[PBEsol] γ-HTi in P4₂/mmc, No. 131: density of states within about 0.2 eV of the Fermi level = 0.562 states/eV per atom, mean Fermi velocity = 2.550 10⁵ m/s
[MACE-MPA-0 (machine-learned potential)] Ba₂O₉SrZr₃ in Cmmm, No. 65 (remark: without LO-TO splitting): highest zone-center phonon = 763 cm⁻¹
[GW (G0W0 from PBE)] 2H-PbI2 in P-3m1, -3% biaxial strain in the (0001) plane: calculated smallest direct gap = 3.129 eV; vs experiment: unstrained PbI2 (P-3m1): band gap = 2.32 eV (298 K, direct)
[PET-OMat-S (machine-learned potential)] TaMoRuCo in Pmmm: volume = 14.5 Å³ per atom
[LDA] β-Br₃Ti, +3.6% biaxial strain in the (0001) plane: volume = 25.9 Å³ per atom; vs experiment: unstrained Br3Ti (R-3): volume = 28.21 Å³/atom (diffraction)
[PET-OMAD-S (machine-learned potential)] MoP in P6₃/mmc, No. 194, started as P63mc: energy relative to the P63/mmc structure = 43.78 meV/atom
[HSE06@PBE] SnGeSi4 in Imm2, +1% biaxial strain in the (001) plane: calculated smallest direct gap = 0.785 eV
[PET-MAD-S 1.6+D3(BJ) (machine-learned potential)] alpha-CsPbI3 in Pm-3m, at 2 GPa: lowest optical phonon at the zone centre (negative if imaginary) = 10.41 cm⁻¹
[PET-OMat-S (machine-learned potential)] ordered PbSi₀.₅Ge₁.₅ in P3m1, No. 156, +2% biaxial strain in the (0001) plane: volume = 30.2 Å³ per atom
[PET-OMAD-S (machine-learned potential)] zinc-blende BN: bulk modulus = 364 GPa; vs experiment: bulk modulus = 387 GPa (cubic)
[LDA] Pb2HfZrO6 in I4mm: electron effective mass = 0.32 electron masses
[PBE] CCr₃NbNi₂ in Fd3̄m, No. 227: volume = 11.7 Å³ per atom
[rVV10] ordered WSe₀.₅Te₁.₅ in P6̄m2, No. 187, P3m1 order with 0% unlike pairs: formation energy = -0.07 eV per atom
[PET-OMat-S (machine-learned potential)] Hf₂N₄NbTi in Pmmm, No. 47, -1% biaxial strain in the (100) plane: energy relative to the unstrained cell = 3.255 meV/atom, mean in-plane stress, positive in tension = -4.815 GPa
[PBEsol] CoIrNi₂Si₄ in Pm, No. 6, -1.5% biaxial strain in the (001) plane: longest distance from Si to its first shell of neighbours = 2.640 Å, strain normal to the (001) plane = 1.462 %
[PBEsol] CdCuV2O7 in C2 (remark: doubtful: the run may have ended in a false, metastable or unconverged electronic or spin state): largest spin moment on one atom = 0.000 μB
[GFN1-xTB (tight binding)] 4H-CSi, +2% biaxial strain in the (0001) plane: electron effective mass = 0.55 electron masses; vs experiment: unstrained CSi (4H, P63mc): electron mass = 0.36 m_e (300 K)
[PBEsol] BAlNP in R3m, -1% biaxial strain in the (0001) plane (remark: without LO-TO splitting): highest zone-center phonon = 867 cm⁻¹
[SevenNet-l3i5 (machine-learned potential)] t-HfO₂: energy relative to the P21/c structure = 54.91 meV/atom
[PBEsol] Cu₅In₃O₄ in C2/m, No. 12: lattice constant a = 10.75 Å, lattice constant b = 6.505 Å, lattice constant c = 5.710 Å, density = 6.366 g/cm³, mean distance to the nearest neighbour = 1.977 Å, β of the conventional cell = 108.4 °
[PBE] AgCrS2 in R3m: largest spin moment on one atom = 3.152 μB; vs experiment: ordered moment = 2.66 μB (for Cr, 1.5 K, neutron powder diffraction)
[PBEsol] O₈SiSn₂Ti in P1̄, No. 2: formation energy = -2.31 eV per atom
[PBE] ordered Si₀.₅Ge₀.₅ in Cm, No. 8, +0.8% biaxial strain in the (001) plane: longest distance from Si to its first shell of neighbours = 2.468 Å, strain normal to the (001) plane = -0.289 %
[PBE] Co₂Si₂TiV in P2₁/m, No. 11: calculated band gap = 0.00 eV